First-principles data

Compound; Symmetry; Case; Functional; Remark; Result; lab value
Ba2SnTiO6; P4/mmm; -3% biaxial strain in the (001) plane; DFT-LDA; doubtful; hole effective mass mh* harmonically averaged over directions 1.373 m₀; -
nickel disilicide (NiSi2); Fm-3m; +2% uniaxial deformation along [111]; GFN1-xTB (tight binding); without LO-TO splitting; highest-frequency Γ mode without LO–TO splitting 199 cm-1; -
dicobalt silicide (Co2Si); P63/mmc; external pressure of 10 GPa; DFT (PBE); -; V/N 10.2 Å^3/atom; Co2Si (Pnma) at ambient pressure: volume = 10.89 Å³/atom (diffraction)
Sn4GeSi7; Cm; +1% uniaxial deformation along [010]; DFT-LDA; -; V/N 23.9 Å^3/atom; -